Computed values

Crystal & Symmetry & Method & Remark & E_f [eV atom⁻¹] & expt. \\
\hline
tetragonal lithium tantalate (LiTaO₃) & P4/mbm & r²SCAN & doubtful: it includes the strain energy of another functional's geometry & -2.87 & LiTaO3 (hexagonal, R3c): formation enthalpy = -1419.2 kJ/mol (298 K) \\
tetragonal Ge1 Ni3 Pt3 Si2 & I-4m2 & PBEsol & - & -0.50 & - \\
tetragonal Al3 Ir1 Ni1 Rh1 & P4mm & PET-OMat-S (machine-learned potential) & - & -0.89 & - \\
trigonal Cu2 Hf1 Mg1 S4 & P-3m1 & revPBE & doubtful: it includes the strain energy of another functional's geometry & -0.71 & - \\
monoclinic S1 Se1 Sn1 & C2 & PET-OMAD-S (machine-learned potential) & - & -0.39 & - \\
hexagonal Al1 In1 O5 Zn2 & P6₃/mmc & PBEsol & - & -1.95 & - \\
orthorhombic O6 Sb1 Sn2 V1 & Pmm2 & SCAN & doubtful: it includes the strain energy of another functional's geometry & -1.63 & - \\
cubic Ag1 Ti1 & Pm-3m & PBEsol & - & 0.12 & Ag1 Ti1 (P4/nmm): formation enthalpy = -3.199 kJ/mol (powder, direct synthesis calorimetry) \\
trigonal Al1 As1 In1 P1 & P3m1 & MACE-MPA-0 (machine-learned potential) & - & -0.38 & - \\
trigonal Al1 As1 In2 N2 & P3m1 & PET-OMat-S (machine-learned potential) & - & -0.10 & - \\
monoclinic Ga1 In3 P4 & Cm & MACE-MPA-0 (machine-learned potential) & - & -0.26 & - \\
HfTi2N3 & P21/m & PBE & - & -1.73 & - \\